Relaxed structures from a DFT study of Au on As's site in As2Te3 (C2/m)

They can include metastable forms and reference structures, such as a clean host or a free molecule. Learned potentials proposed many of the starting structures, and made any amorphous part.

A periodic cell (19 As, 1 Au and 30 Te atoms, charge -2), relaxed in HSE06:
50
Lattice="-0.8559 0 9.9521 7.3066 -10.0542 0.0239 7.3066 10.0542 0.0239" pbc="T T T"
Te 5.321 -6.077 0.337
Te 5.319 6.08 0.342
Te 5.415 -2.231 0.439
Te 5.414 2.234 0.441
Te 12.588 0.001 0.454
As 2.863 -1.949 1.281
As 2.861 1.946 1.281
As 10.06 0 1.388
As 10.03 -3.992 1.492
As 10.034 3.992 1.486
Te 7.352 0.001 2.617
Te 7.507 -4.103 2.798
Te 7.509 4.104 2.798
Te 7.575 -8.028 2.99
Te 7.575 8.026 2.99
Te 3.803 -0.001 3.298
Te 3.765 -4.106 3.393
Te 10.795 -1.96 3.367
Te 10.799 1.962 3.365
Te 3.764 4.108 3.392
As 8.311 -2.003 4.143
As 8.315 2.005 4.142
As 1.37 -0.001 4.303
As 8.764 -6.25 4.583
As 8.764 6.247 4.582
As 4.973 -2.101 5.398
As 4.973 2.106 5.398
As 5.172 -6.049 5.715
As 5.169 6.049 5.715
As 12.675 -0.001 5.889
Te 2.585 -2.04 6.451
Te 2.584 2.041 6.451
Te 10.04 -3.941 6.627
Te 10.184 -0.001 6.564
Te 10.043 3.94 6.626
Te 6.084 0.002 6.701
Te 6.142 -3.966 7.034
Te 6.14 3.966 7.034
Te 6.256 -8.001 7.316
Te 6.257 7.999 7.315
As 3.577 -4.139 8.627
As 10.813 -1.989 8.626
As 10.813 1.987 8.621
As 3.576 4.142 8.633
Au 4.867 0.001 9.008
Te 8.354 -6.036 9.646
Te 8.304 -2.035 9.596
Te 1.253 -0.002 9.576
Te 8.304 2.035 9.595
Te 8.356 6.035 9.64

A periodic cell (19 As, 1 Au and 30 Te atoms, net moment 2 μB), relaxed in HSE06:
50
Lattice="-0.8559 0 9.9521 7.3066 -10.0542 0.0239 7.3066 10.0542 0.0239" pbc="T T T"
Te 5.413 2.055 0.348
Te 5.373 -6.062 0.378
Te 5.422 -2.072 0.364
Te 5.372 6.063 0.379
Te 12.705 0.007 0.486
As 10.114 -3.921 1.419
As 2.906 -2.064 1.435
As 10.194 0.012 1.442
As 2.916 2.038 1.45
As 10.133 3.937 1.421
Te 7.38 0.006 2.556
Te 7.46 -4.017 2.693
Te 7.449 4.033 2.689
Te 7.609 -8.032 2.914
Te 7.599 8.028 2.886
Te 3.748 -4.099 3.374
Te 10.819 -1.976 3.438
Te 3.781 -0.011 3.363
Te 10.818 1.983 3.441
Te 3.781 4.088 3.401
As 8.309 -1.965 4.114
As 8.305 1.977 4.111
As 1.349 -0.012 4.313
As 8.693 -6.133 4.425
As 8.651 6.094 4.376
As 4.999 2.135 5.439
As 5.036 -2.127 5.491
As 5.369 -6.082 5.826
As 5.34 6.084 5.817
As 12.829 0 5.937
Te 2.601 -2.121 6.476
Te 2.57 2.117 6.456
Te 10.331 0.002 6.593
Te 10.206 3.947 6.647
Te 10.184 -3.94 6.657
Te 5.726 -0.002 7.039
Te 6.235 -3.951 7.129
Te 6.215 3.94 7.087
Te 6.397 -8.014 7.409
Te 6.391 8.011 7.402
Au 3.485 -0.008 8.497
As 3.613 -4.143 8.624
As 10.944 -1.963 8.616
As 10.935 1.969 8.606
As 3.604 4.155 8.632
Te 8.42 -1.978 9.598
Te 8.417 1.977 9.585
Te 8.404 -6.007 9.684
Te 8.405 6.003 9.662
Te 1.099 0.004 9.772

A periodic cell (19 As, 1 Au and 30 Te atoms), relaxed in HSE06:
50
Lattice="-0.8559 0 9.9521 7.3066 -10.0542 0.0239 7.3066 10.0542 0.0239" pbc="T T T"
Te 5.391 2.064 0.291
Te 5.394 -6.087 0.401
Te 5.452 -2.131 0.364
Te 5.368 6.066 0.385
Te 12.735 0.004 0.479
As 10.041 -3.885 1.446
As 10.231 0.013 1.436
As 10.099 3.903 1.44
As 2.979 -2.09 1.462
As 2.926 2.061 1.457
Te 7.381 -0.006 2.503
Te 7.485 -4.024 2.691
Te 7.452 4.01 2.67
Te 7.62 -8.04 2.908
Te 7.626 8.029 2.887
Te 3.822 0.001 3.348
Te 3.77 -4.105 3.43
Te 10.795 -1.962 3.43
Te 3.78 4.109 3.444
Te 10.789 1.979 3.457
As 8.275 -1.96 4.096
As 8.266 1.955 4.089
As 1.364 -0.011 4.288
As 8.719 -6.241 4.527
As 8.694 6.191 4.463
As 4.904 2.146 5.382
As 4.967 -2.111 5.472
As 5.351 -6.053 5.798
As 5.3 6.072 5.785
As 12.878 -0.002 5.92
Te 2.48 2.115 6.405
Te 2.517 -2.092 6.468
Te 10.379 0.002 6.585
Te 10.149 -3.905 6.66
Te 10.201 3.936 6.654
Te 5.671 -0.006 7.037
Te 6.166 3.932 7.034
Te 6.213 -3.927 7.09
Te 6.426 -7.993 7.375
Te 6.405 7.984 7.372
As 10.955 -1.976 8.596
Au 3.559 -0.045 8.578
As 10.966 1.977 8.583
As 3.65 -4.181 8.705
As 3.59 4.194 8.671
Te 8.429 -1.951 9.575
Te 8.447 1.994 9.561
Te 8.384 -5.989 9.711
Te 8.426 5.998 9.706
Te 1.19 0.003 9.781

A periodic cell (19 As, 1 Au and 30 Te atoms, charge +2), relaxed in HSE06:
50
Lattice="-0.8559 0 9.9521 7.3066 -10.0542 0.0239 7.3066 10.0542 0.0239" pbc="T T T"
Te 5.282 1.836 0.174
Te 5.41 -6.127 0.445
Te 5.28 6.042 0.384
Te 12.728 0.021 0.496
Te 5.667 -2.21 0.686
As 10.038 -3.791 1.309
As 2.892 1.871 1.412
As 10.186 3.914 1.42
As 2.999 -2.204 1.55
As 10.224 0.064 1.491
Te 7.168 -3.728 2.491
Te 7.378 0.169 2.559
Te 7.387 4.011 2.656
Te 7.55 7.996 2.654
Te 7.573 -8.112 2.939
Te 3.706 -0.045 3.389
Te 3.891 4.041 3.438
Te 3.561 -4.088 3.461
Te 10.719 -1.98 3.47
Te 10.854 2.035 3.535
As 8.187 -1.838 4.068
As 1.244 -0.138 4.237
As 8.328 2.043 4.18
As 8.367 6.019 4.227
As 8.761 -6.303 4.476
As 4.961 2.335 5.244
As 5.24 -2.185 5.688
As 5.264 6.166 5.78
As 5.513 -6.109 5.864
As 12.867 0.009 5.917
Te 2.502 2.175 6.321
Te 10.358 0.008 6.613
Te 10.094 -3.894 6.69
Te 2.8 -2.012 6.681
Te 10.316 4.036 6.686
Te 6.158 4.024 6.976
Te 5.833 -0.092 7.141
Te 6.372 -4.056 7.272
Te 6.469 -8.052 7.441
Te 6.374 8.022 7.393
Au 3.519 -0.058 8.415
As 3.467 4.231 8.541
As 3.694 -4.25 8.641
As 10.99 -1.915 8.601
As 10.988 1.926 8.621
Te 8.453 -1.857 9.586
Te 8.472 1.976 9.584
Te 8.345 -5.982 9.673
Te 1.18 -0.027 9.689
Te 8.494 5.96 9.66

A periodic cell (19 As, 1 Au and 30 Te atoms, charge +2), relaxed in DD-RSH-CAM:
50
Lattice="-0.8559 0 9.9521 7.3066 -10.0542 0.0239 7.3066 10.0542 0.0239" pbc="T T T"
Te 5.287 -1.854 0.168
Te 5.33 -6.04 0.39
Te 5.441 6.123 0.432
Te 12.753 -0.006 0.52
Te 5.677 2.195 0.656
As 10.076 3.828 1.341
As 10.203 -3.895 1.413
As 2.832 -1.982 1.364
As 10.224 -0.036 1.489
As 3 2.2 1.572
Te 7.354 -0.169 2.544
Te 7.16 3.757 2.487
Te 7.588 -8.009 2.722
Te 7.407 -4.016 2.665
Te 7.593 8.081 2.942
Te 3.91 -4.06 3.426
Te 3.778 0.012 3.407
Te 10.702 1.988 3.502
Te 3.611 4.105 3.495
Te 10.853 -2.033 3.554
As 8.148 1.845 4.073
As 8.316 -2.031 4.194
As 8.412 -6.018 4.287
As 1.309 0.093 4.282
As 8.781 6.243 4.457
As 4.953 -2.229 5.274
As 5.08 2.099 5.545
As 5.284 -6.113 5.755
As 5.482 6.105 5.839
As 12.893 -0.014 5.917
Te 2.474 -2.2 6.334
Te 10.376 -0.008 6.599
Te 10.287 -4.019 6.706
Te 2.67 2.02 6.664
Te 10.111 3.896 6.683
Te 6.15 -3.984 7.025
Te 5.738 0.027 7.089
Te 6.315 3.977 7.153
Te 6.389 -7.995 7.382
Te 6.468 8.031 7.459
Au 3.441 0.044 8.407
As 3.534 -4.2 8.52
As 11.004 -1.925 8.617
As 11.025 1.937 8.599
As 3.724 4.222 8.628
Te 8.465 -1.976 9.593
Te 8.473 1.875 9.591
Te 8.344 5.981 9.649
Te 8.501 -5.981 9.694
Te 1.113 0.026 9.745

A periodic cell (19 As, 1 Au and 30 Te atoms, charge +1, net moment 1 μB), relaxed in DD-RSH-CAM:
50
Lattice="-0.8559 0 9.9521 7.3066 -10.0542 0.0239 7.3066 10.0542 0.0239" pbc="T T T"
Te 5.305 -1.91 0.224
Te 5.332 -6.025 0.363
Te 5.433 6.107 0.427
Te 12.737 -0.013 0.49
Te 5.586 2.192 0.571
As 10.176 -3.911 1.405
As 2.842 -1.983 1.433
As 10.038 3.872 1.375
As 10.213 -0.026 1.468
As 2.999 2.159 1.511
Te 7.372 -0.047 2.546
Te 7.403 -4.02 2.636
Te 7.575 -8.018 2.743
Te 7.379 3.961 2.652
Te 7.558 8.06 2.91
Te 3.814 -4.093 3.403
Te 3.753 0.011 3.384
Te 10.809 1.976 3.435
Te 3.654 4.093 3.443
Te 10.811 -2.026 3.525
As 8.278 -1.995 4.144
As 8.276 1.949 4.108
As 8.463 -6.029 4.266
As 1.287 0.051 4.284
As 8.693 6.183 4.44
As 4.901 -2.228 5.294
As 5.133 2.113 5.598
As 5.293 -6.117 5.777
As 12.888 -0.006 5.919
As 5.504 6.053 5.863
Te 2.461 -2.18 6.348
Te 10.378 -0.017 6.583
Te 10.313 -4.029 6.654
Te 2.699 2.014 6.656
Te 10.115 3.902 6.664
Te 6.142 -3.958 7.022
Te 5.745 -0.014 7.078
Te 6.345 3.942 7.233
Te 6.385 -7.995 7.403
Te 6.463 8.026 7.45
Au 3.477 0.049 8.464
As 3.517 -4.177 8.55
As 10.989 -1.973 8.588
As 10.976 1.946 8.613
As 3.732 4.148 8.677
Te 8.454 -1.999 9.564
Te 8.421 1.895 9.597
Te 8.48 -5.993 9.658
Te 1.113 0.009 9.738
Te 8.324 5.984 9.671

A periodic cell (19 As, 1 Au and 30 Te atoms), relaxed in DD-RSH-CAM:
50
Lattice="-0.8559 0 9.9521 7.3066 -10.0542 0.0239 7.3066 10.0542 0.0239" pbc="T T T"
Te 5.31 1.975 0.22
Te 5.311 6.008 0.323
Te 5.43 -6.118 0.434
Te 5.595 -2.174 0.536
Te 12.688 0.002 0.462
As 10.018 -3.955 1.419
As 10.155 0.009 1.442
As 2.835 1.981 1.423
As 10.159 3.924 1.38
As 3.06 -2.137 1.513
Te 7.379 -0.02 2.572
Te 7.412 4.043 2.633
Te 7.609 8.031 2.747
Te 7.493 -4.061 2.768
Te 7.577 -8.056 2.934
Te 3.684 -4.091 3.444
Te 10.869 -1.953 3.358
Te 3.79 -0.006 3.37
Te 3.801 4.108 3.384
Te 10.793 2.023 3.499
As 8.274 1.988 4.121
As 8.367 -1.998 4.154
As 1.329 -0.043 4.29
As 8.5 6.035 4.264
As 8.72 -6.166 4.483
As 4.913 2.217 5.35
As 5.19 -2.104 5.637
As 5.213 6.122 5.74
As 5.488 -6.035 5.864
As 12.779 0.009 5.886
Te 2.513 2.129 6.371
Te 10.037 -3.896 6.617
Te 10.28 0.037 6.591
Te 10.309 4.052 6.635
Te 2.763 -2.003 6.688
Te 6.107 3.996 7.036
Te 5.811 0.024 7.102
Te 6.375 -3.945 7.258
Te 6.31 8.002 7.347
Te 6.424 -8.058 7.409
As 3.486 4.142 8.537
As 10.894 -1.959 8.612
Au 3.578 -0.109 8.559
As 10.956 1.987 8.582
As 3.762 -4.122 8.71
Te 8.418 2.048 9.534
Te 8.353 -1.919 9.609
Te 8.498 6.03 9.646
Te 8.296 -6.012 9.676
Te 1.148 -0.018 9.729

A periodic cell (19 As, 1 Au and 30 Te atoms, charge -1, net moment 1 μB), relaxed in DD-RSH-CAM:
50
Lattice="-0.8559 0 9.9521 7.3066 -10.0542 0.0239 7.3066 10.0542 0.0239" pbc="T T T"
Te 5.346 -6.111 0.375
Te 5.507 -2.265 0.422
Te 5.495 2.252 0.399
Te 5.349 6.109 0.367
Te 12.64 -0.001 0.478
As 2.976 -2.064 1.428
As 10.084 0 1.417
As 2.958 2.053 1.398
As 10.03 -3.956 1.466
As 10.017 3.952 1.456
Te 7.339 -0.01 2.525
Te 7.477 -4.093 2.739
Te 7.46 4.084 2.725
Te 7.639 -8.036 2.918
Te 7.642 8.039 2.918
Te 3.864 -0.003 3.333
Te 3.8 -4.105 3.393
Te 10.777 -1.964 3.406
Te 10.762 1.972 3.418
Te 3.81 4.106 3.395
As 8.26 -1.991 4.119
As 8.242 1.987 4.109
As 1.412 0.004 4.313
As 8.764 -6.233 4.545
As 8.763 6.243 4.555
As 5.004 2.111 5.449
As 5.015 -2.1 5.457
As 5.25 6.068 5.742
As 5.285 -6.071 5.764
As 12.743 0.002 5.884
Te 2.567 -2.073 6.446
Te 2.565 2.075 6.44
Te 10.094 -3.932 6.623
Te 10.235 0.002 6.552
Te 10.124 3.938 6.623
Te 5.918 -0.001 6.959
Te 6.197 -3.963 7.094
Te 6.183 3.973 7.081
Te 6.321 8.011 7.343
Te 6.332 -8.023 7.364
As 3.602 -4.197 8.635
As 10.867 -1.96 8.611
As 10.873 1.959 8.618
As 3.597 4.192 8.626
Au 4.065 -0.02 8.871
Te 8.325 -2 9.578
Te 1.422 -0.004 9.626
Te 8.325 2.003 9.569
Te 8.366 -6.016 9.663
Te 8.371 6.017 9.66

A periodic cell (19 As, 1 Au and 30 Te atoms, charge -2), relaxed in DD-RSH-CAM:
50
Lattice="-0.8559 0 9.9521 7.3066 -10.0542 0.0239 7.3066 10.0542 0.0239" pbc="T T T"
Te 5.334 -6.083 0.343
Te 5.332 6.087 0.349
Te 5.426 -2.241 0.455
Te 12.602 0.001 0.463
Te 5.424 2.244 0.457
As 2.85 -1.959 1.289
As 2.849 1.956 1.29
As 10.047 0 1.394
As 10.027 -3.988 1.483
As 10.029 3.988 1.477
Te 7.348 0.001 2.613
Te 7.493 -4.121 2.796
Te 7.494 4.122 2.796
Te 7.575 -8.022 2.983
Te 7.576 8.02 2.982
Te 3.819 -0.001 3.3
Te 3.775 -4.099 3.399
Te 10.799 -1.963 3.376
Te 10.804 1.965 3.373
Te 3.774 4.101 3.398
As 8.303 -2.013 4.154
As 8.307 2.015 4.152
As 1.374 -0.001 4.322
As 8.756 -6.235 4.591
As 8.756 6.232 4.591
As 4.964 -2.088 5.384
As 4.964 2.093 5.384
As 5.172 -6.038 5.698
As 5.169 6.037 5.698
As 12.69 -0.002 5.888
Te 2.567 -2.028 6.469
Te 2.566 2.028 6.468
Te 10.031 -3.947 6.623
Te 10.18 -0.001 6.552
Te 10.035 3.946 6.622
Te 6.125 0.002 6.686
Te 6.143 -3.96 7.039
Te 6.141 3.96 7.04
Te 6.261 -7.997 7.329
Te 6.262 7.993 7.327
As 3.59 -4.138 8.613
As 10.827 -1.982 8.623
As 10.826 1.981 8.619
As 3.589 4.141 8.62
Au 4.859 0.001 8.995
Te 8.342 -6.032 9.632
Te 8.291 -2.033 9.588
Te 1.262 -0.002 9.562
Te 8.291 2.034 9.587
Te 8.344 6.031 9.627

A periodic cell (19 As, 1 Au and 30 Te atoms, net moment 2 μB), relaxed in DD-RSH-CAM:
50
Lattice="-0.8559 0 9.9521 7.3066 -10.0542 0.0239 7.3066 10.0542 0.0239" pbc="T T T"
Te 5.399 -6.101 0.412
Te 5.493 -2.108 0.407
Te 5.48 2.098 0.397
Te 5.391 6.097 0.418
Te 12.726 0.004 0.534
As 10.067 -3.903 1.444
As 2.918 -2.088 1.443
As 10.185 0.012 1.444
As 2.91 2.071 1.446
As 10.086 3.923 1.446
Te 7.321 0.016 2.476
Te 7.392 -3.988 2.59
Te 7.407 4.009 2.622
Te 7.619 -8.044 2.883
Te 7.621 8.03 2.874
Te 3.76 -4.113 3.377
Te 3.827 -0.007 3.374
Te 3.77 4.108 3.394
Te 10.72 -1.979 3.499
Te 10.75 1.981 3.492
As 8.169 -1.958 4.084
As 8.201 1.97 4.093
As 1.368 -0.012 4.322
As 8.698 -6.202 4.476
As 8.686 6.173 4.458
As 4.982 -2.098 5.429
As 4.964 2.108 5.395
As 5.408 -6.069 5.822
As 5.379 6.062 5.809
As 12.938 -0.002 5.929
Te 2.505 -2.149 6.411
Te 2.493 2.142 6.403
Te 10.416 -0.004 6.552
Te 10.213 -3.939 6.677
Te 10.237 3.943 6.668
Te 5.667 0.002 7.034
Te 6.235 -3.912 7.106
Te 6.22 3.908 7.081
Te 6.456 -8 7.431
Te 6.449 7.987 7.416
Au 3.468 -0.003 8.543
As 10.971 -1.958 8.608
As 10.965 1.949 8.602
As 3.683 -4.185 8.667
As 3.668 4.188 8.671
Te 8.429 -1.954 9.559
Te 8.426 1.957 9.55
Te 8.415 -5.994 9.681
Te 8.423 5.989 9.67
Te 1.084 0.002 9.778

A periodic cell (19 As, 1 Au and 30 Te atoms), relaxed in DD-RSH-CAM:
50
Lattice="-0.8559 0 9.9521 7.3066 -10.0542 0.0239 7.3066 10.0542 0.0239" pbc="T T T"
Te 5.458 -2.108 0.337
Te 5.449 2.111 0.337
Te 5.403 -6.09 0.408
Te 5.393 6.09 0.413
Te 12.733 0.003 0.519
As 10.058 -3.891 1.445
As 2.941 -2.107 1.449
As 10.192 0.01 1.441
As 2.935 2.092 1.451
As 10.078 3.907 1.45
Te 7.327 0.009 2.447
Te 7.421 -4.018 2.636
Te 7.428 4.031 2.645
Te 7.614 -8.032 2.89
Te 7.615 8.02 2.882
Te 3.774 -4.118 3.412
Te 3.825 -0.006 3.365
Te 3.78 4.114 3.427
Te 10.718 -1.977 3.487
Te 10.739 1.98 3.484
As 8.171 -1.961 4.082
As 8.19 1.971 4.081
As 1.357 -0.009 4.309
As 8.694 -6.2 4.492
As 8.686 6.176 4.477
As 4.957 -2.094 5.433
As 4.937 2.104 5.397
As 5.405 -6.065 5.817
As 5.377 6.06 5.806
As 12.935 -0.003 5.941
Te 2.495 -2.13 6.417
Te 2.487 2.119 6.417
Te 10.422 -0.002 6.563
Te 10.227 3.928 6.648
Te 10.203 -3.925 6.655
Te 6.225 -3.915 7.102
Te 5.67 0 7.078
Te 6.211 3.909 7.077
Te 6.461 -7.992 7.437
Te 6.455 7.98 7.426
Au 3.49 -0.005 8.544
As 10.979 -1.966 8.611
As 10.978 1.96 8.607
As 3.673 -4.19 8.661
As 3.662 4.193 8.665
Te 8.435 1.965 9.549
Te 8.433 -1.958 9.555
Te 8.41 -5.981 9.678
Te 8.417 5.976 9.668
Te 1.135 -0.002 9.776

A periodic cell (19 As, 1 Au and 30 Te atoms, charge +2), relaxed in DD-RSH-CAM:
50
Lattice="-0.8559 0 9.9521 7.3066 -10.0542 0.0239 7.3066 10.0542 0.0239" pbc="T T T"
Te 5.305 1.861 0.21
Te 5.429 -6.126 0.438
Te 5.304 6.033 0.384
Te 12.748 0.021 0.497
Te 5.672 -2.213 0.681
As 10.036 -3.813 1.316
As 2.876 1.917 1.441
As 10.187 3.922 1.419
As 2.971 -2.187 1.536
As 10.223 0.055 1.489
Te 7.181 -3.766 2.489
Te 7.372 0.158 2.56
Te 7.389 4.004 2.647
Te 7.552 8.004 2.66
Te 7.569 -8.083 2.924
Te 3.72 -0.041 3.398
Te 3.898 4.048 3.433
Te 3.57 -4.088 3.457
Te 10.736 -1.996 3.479
Te 10.854 2.042 3.542
As 8.187 -1.862 4.077
As 8.318 2.038 4.196
As 8.373 6.026 4.248
As 1.244 -0.109 4.255
As 8.759 -6.273 4.475
As 4.952 2.284 5.256
As 5.214 -2.169 5.653
As 5.278 6.129 5.769
As 5.518 -6.1 5.855
As 12.886 0.002 5.909
Te 2.476 2.179 6.318
Te 10.368 0.008 6.59
Te 10.099 -3.91 6.685
Te 2.763 -2.016 6.664
Te 10.315 4.039 6.675
Te 6.158 3.988 7.001
Te 5.812 -0.068 7.123
Te 6.371 -4.032 7.266
Te 6.473 -8.046 7.448
Te 6.387 7.998 7.391
Au 3.501 -0.043 8.424
As 3.49 4.2 8.538
As 3.709 -4.223 8.639
As 11.008 -1.924 8.602
As 10.995 1.938 8.601
Te 8.447 -1.858 9.587
Te 8.46 1.971 9.587
Te 8.329 -5.99 9.673
Te 1.149 -0.015 9.71
Te 8.474 5.962 9.652

A periodic cell (20 As and 30 Te atoms), relaxed in HSE06:
50
Lattice="-0.8559 0 9.9521 7.3066 -10.0542 0.0239 7.3066 10.0542 0.0239" pbc="T T T"
Te 5.398 -2.019 0.235
Te 5.307 -6.058 0.345
Te 5.405 2.061 0.336
Te 5.378 6.029 0.409
Te 12.685 -0.054 0.486
As 10.167 -4.009 1.399
As 2.953 -1.857 1.353
As 2.873 2.086 1.358
As 10.009 3.856 1.364
As 10.17 -0.082 1.467
Te 7.365 -0.042 2.547
Te 7.39 -4.068 2.621
Te 7.517 -8.052 2.722
Te 7.531 4.069 2.802
Te 7.597 8.053 2.958
Te 3.73 0.05 3.313
Te 10.782 -2.046 3.449
Te 10.815 1.923 3.399
Te 3.598 4.044 3.354
Te 3.848 -4.068 3.487
As 8.264 -2.019 4.096
As 8.311 1.944 4.121
As 8.432 -6.02 4.163
As 1.292 0.063 4.251
As 8.744 6.229 4.527
As 4.951 -2.301 5.392
As 5.201 -6.156 5.732
As 5.338 2.044 5.792
As 12.774 -0.047 5.931
As 5.506 6.04 5.888
Te 2.579 -2.071 6.483
Te 10.301 -3.995 6.574
Te 10.275 -0.052 6.611
Te 2.853 2.066 6.582
Te 10.061 3.875 6.663
Te 6.148 -4.068 7.014
Te 6.147 -0.062 7.109
Te 6.313 -8.039 7.347
Te 6.359 4.002 7.362
Te 6.428 8.022 7.445
As 3.476 -4.191 8.545
As 3.598 4.108 8.516
As 10.931 -2.007 8.626
As 3.751 0.138 8.567
As 10.927 1.927 8.628
Te 8.398 -6.002 9.574
Te 8.406 -2.043 9.558
Te 1.114 0.015 9.639
Te 8.38 1.914 9.62
Te 8.339 5.986 9.686

A periodic cell (20 As and 30 Te atoms), relaxed in DD-RSH-CAM:
50
Lattice="-0.8559 0 9.9521 7.3066 -10.0542 0.0239 7.3066 10.0542 0.0239" pbc="T T T"
Te 5.38 -6.064 0.306
Te 5.395 -2.029 0.265
Te 5.374 2.023 0.319
Te 12.666 -0.016 0.402
Te 5.371 6.039 0.385
As 10.15 -4.013 1.422
As 2.894 -2.039 1.399
As 10.12 -0.044 1.386
As 2.851 2.048 1.389
As 10.183 3.951 1.436
Te 7.428 -4.071 2.633
Te 7.418 0.011 2.632
Te 7.535 -8.096 2.787
Te 7.542 4.041 2.79
Te 7.617 8.023 2.868
Te 3.806 -4.062 3.354
Te 10.823 -2.026 3.407
Te 3.783 0.025 3.363
Te 10.945 1.942 3.388
Te 3.629 4.064 3.355
As 8.322 -2.029 4.125
As 8.463 -6.041 4.202
As 8.465 1.967 4.193
As 1.35 -0.025 4.296
As 8.673 6.016 4.332
As 5.081 -2 5.64
As 5.159 -6.056 5.699
As 5.189 2.018 5.721
As 12.673 -0.027 5.837
As 5.359 6.04 5.817
Te 10.173 -4.004 6.595
Te 2.644 -2.01 6.573
Te 10.179 -0.047 6.58
Te 2.732 2.062 6.577
Te 10.011 3.965 6.614
Te 6.155 -4.017 7.112
Te 6.17 -0.028 7.127
Te 6.258 -8.016 7.251
Te 6.263 3.989 7.271
Te 6.322 8.033 7.362
As 3.547 -4.087 8.545
As 3.566 4.055 8.545
As 10.892 -2.031 8.595
As 3.567 0.015 8.574
As 10.879 1.94 8.577
Te 8.354 -6.036 9.614
Te 8.355 -2.022 9.57
Te 8.354 1.986 9.612
Te 1.063 -0.008 9.656
Te 8.359 6.01 9.691

A periodic cell (19 As, 1 Au and 30 Te atoms, charge +2), relaxed in HSE06:
50
Lattice="-0.8559 0 9.9521 7.3066 -10.0542 0.0239 7.3066 10.0542 0.0239" pbc="T T T"
Te 5.279 -1.835 0.149
Te 5.272 -6.051 0.396
Te 12.716 -0.017 0.513
Te 5.395 6.121 0.455
Te 5.679 2.229 0.711
As 10.037 3.753 1.324
As 10.17 -3.929 1.404
As 2.884 -1.872 1.367
As 10.208 -0.085 1.505
As 3.04 2.199 1.58
Te 7.169 3.725 2.531
Te 7.545 -7.995 2.644
Te 7.364 -0.186 2.564
Te 7.366 -4.018 2.658
Te 7.57 8.121 2.932
Te 3.704 0.052 3.379
Te 3.884 -4.062 3.454
Te 10.832 -2.046 3.544
Te 10.713 1.971 3.464
Te 3.547 4.098 3.463
As 8.176 1.814 4.082
As 8.348 -6.025 4.224
As 8.306 -2.056 4.19
As 1.245 0.146 4.226
As 8.748 6.33 4.476
As 4.964 -2.404 5.243
As 5.258 2.207 5.674
As 5.239 -6.199 5.767
As 12.873 -0.02 5.927
As 5.535 6.135 5.86
Te 2.514 -2.18 6.312
Te 10.36 -0.024 6.613
Te 10.33 -4.026 6.675
Te 2.818 2.026 6.671
Te 10.074 3.879 6.696
Te 6.163 -4.074 6.96
Te 5.867 0.149 7.156
Te 6.391 4.074 7.246
Te 6.358 -8.021 7.395
Te 6.499 8.057 7.452
Au 3.539 0.069 8.391
As 3.449 -4.25 8.544
As 11.01 -1.926 8.647
As 10.967 1.899 8.598
As 3.684 4.259 8.618
Te 8.5 -5.958 9.647
Te 8.483 -1.985 9.582
Te 8.431 1.836 9.599
Te 1.193 0.031 9.664
Te 8.337 5.98 9.677

A periodic cell (19 As, 1 Au and 30 Te atoms, charge +2), relaxed in DD-RSH-CAM:
50
Lattice="-0.8559 0 9.9521 7.3066 -10.0542 0.0239 7.3066 10.0542 0.0239" pbc="T T T"
Te 5.312 -1.858 0.181
Te 5.277 -6.05 0.383
Te 5.415 6.12 0.446
Te 12.725 -0.018 0.51
Te 5.673 2.222 0.694
As 10.014 3.788 1.323
As 10.167 -3.935 1.408
As 2.892 -1.883 1.42
As 10.193 -0.073 1.5
As 3.001 2.183 1.561
Te 7.171 3.77 2.524
Te 7.361 -4.023 2.642
Te 7.345 -0.16 2.554
Te 7.544 -8.009 2.653
Te 7.58 8.085 2.923
Te 3.922 -4.05 3.439
Te 3.719 0.045 3.395
Te 10.828 -2.054 3.548
Te 10.712 1.982 3.482
Te 3.565 4.092 3.465
As 8.167 1.846 4.089
As 8.357 -6.033 4.241
As 8.289 -2.049 4.184
As 1.242 0.117 4.247
As 8.767 6.274 4.472
As 4.992 -2.342 5.268
As 5.264 2.196 5.66
As 5.243 -6.163 5.755
As 12.881 -0.019 5.914
As 5.556 6.125 5.865
Te 2.51 -2.176 6.318
Te 10.358 -0.024 6.59
Te 2.799 2.024 6.648
Te 10.337 -4.026 6.661
Te 10.064 3.893 6.682
Te 6.159 -4.045 7.002
Te 5.86 0.101 7.122
Te 6.395 4.062 7.279
Te 6.362 -8.01 7.385
Te 6.496 8.061 7.473
Au 3.534 0.06 8.406
As 3.457 -4.222 8.532
As 11.003 -1.935 8.623
As 10.98 1.907 8.595
As 3.698 4.23 8.618
Te 8.478 -5.973 9.638
Te 8.459 -1.983 9.576
Te 8.42 1.838 9.587
Te 1.182 0.028 9.69
Te 8.312 5.981 9.673
